Computed values

CsPdC2N2Br in I4/mmm (at 8 GPa) was studied in DFT-LDA, where its V/N equals 19.4 Å³ per atom.

Within r2SCAN meta-GGA, Cs₂H₂SSe in P1 is found to have a V/N of 32.5 Å³ per atom.

Within DFT (PBEsol), Cu₂ZnGaTe₄ in I4̄ (-1% uniaxial strain along [100]) is found to have a V/N of 26.2 Å³ per atom.

NbO₂ in I4₁/amd was studied in r²SCAN+SOC, where its V/N equals 11.8 Å³ per atom. When NbO2 (I41/a) is measured, the volume is 11.72 Å³/atom (diffraction).

Within DFT-LDA, AgTaO3 in Pm-3m is found to have a V/N of 12.1 Å³ per atom. Measurements on AgTaO3 (R3c) find a volume of 12.10 Å³/atom (diffraction).

Al₄GaN₄As in I4̄m2 (+3% uniaxial strain along [001]) was studied in r²SCAN+rVV10, where its V/N equals 12.5 Å³ per atom.

LiInGeSe₄ in I4̄ was studied in WC, where its V/N equals 25.6 Å³ per atom.

SiI₃At in Pmn2₁ (at 6 GPa) was studied in r²SCAN+D3(BJ), where its V/N equals 32.6 Å³ per atom.

Within PET-OMat-S (machine-learned potential), NbTe in P63/mmc is found to have a V/N of 24.1 Å³ per atom.

Within r2SCAN meta-GGA, L12 Ni₃Sn in Pm3̄m (-0.5% biaxial strain in the (001) plane) is found to have a V/N of 12.5 Å³ per atom. As measured, unstrained Ni3Sn (Pm-3m) has a volume of 13.03 Å³/atom (diffraction).

BiInSb₂Te₆ in Imm2 was studied in PET-OMat-S (machine-learned potential), where its V/N equals 33.2 Å³ per atom.

Nb₈CuNi₃In₁₂ in R3̄m was studied in r2SCAN meta-GGA, where its V/N equals 18.3 Å³ per atom.